Simulation summary

| compound | symmetry | case | method | remark | formation energy from the elements [eV/atom] | experiment |
|---|---|---|---|---|---|---|
| Fe₃Co₃S₈ | #166 | - | LDA | doubtful: it includes the strain energy of another functional's geometry | -0.67 | - |
| TaSn₂S₆ | #164 | - | PET-OMat-S (machine-learned potential) | doubtful: it includes the strain energy of another functional's geometry | -0.55 | - |
| LiNO₃ | #160 | - | r²SCAN | - | -0.93 | LiNO3 (R-3c): formation enthalpy = -482.9 kJ/mol, or -1.001 eV/atom (298.15 K, National Bureau of Standards evaluation of thermochemical measurements) |
| Fe2CoPdNi4 | C2/m | - | MACE-MPA-0 (machine-learned potential) | - | -0.03 | - |
| GeSb₂S₄ | - | isolated sheet | vdW-DF-cx | - | -0.30 | - |
| In₃NPAs | #156 | - | GGA-PBE | - | 0.03 | - |
| Hg₄SSe₂Te | #156 | - | GGA-PBE | doubtful: it includes the strain energy of another functional's geometry | -0.18 | - |
| Ga₂AlBN₄ | #25 | - | MACE-MPA-0+D3(BJ) (machine-learned potential) | - | -0.38 | - |
| In₂GaAs₃ | #119 | - | LDA | - | -0.22 | - |
| CaY₆Li | #187 | - | PET-MAD-S 1.6 (machine-learned potential) | - | 0.17 | - |
| Mg₂PBr | #187 | - | revTPSS | - | -0.78 | - |
| BaCaW₂S₆ | #123 | - | GGA-PBEsol | - | -0.94 | - |
| ScZnInC2 | P-4m2 | - | GGA-PBEsol | - | 0.51 | - |
| In₂Ga₂SSe₃ | #156 | - | PBE+D3(BJ) | - | -0.53 | - |
| TiNbGe2 | Amm2 | - | GGA-PBE | - | -0.32 | - |
| Sn₃TiS₄Se₄ | #156 | - | PET-MAD-S 1.6+D3(BJ) (machine-learned potential) | - | -0.72 | - |
| TiNbAl₂ | #65 | - | MACE-MPA-0 (machine-learned potential) | - | -0.37 | - |
| Li₂La₂PbSi₂ | #36 | - | PET-OMat-S (machine-learned potential) | - | -0.50 | - |
| NaSr2SiI | P4mm | - | r²SCAN | - | -0.70 | - |
| KLiTa₂O₆ | #155 | - | r²SCAN | - | -2.86 | - |
| V₃WO₈ | #1 | - | GGA-PBE | - | -2.17 | - |
| TaNbSe₅ | #6 | - | LDA | doubtful: it includes the strain energy of another functional's geometry | -0.34 | - |
| RbAuTe₂ | #194 | - | GGA-PBEsol | - | -0.25 | - |
| In₄B₄As₃Sb₅ | #25 | - | PBE+D3 | - | 0.33 | - |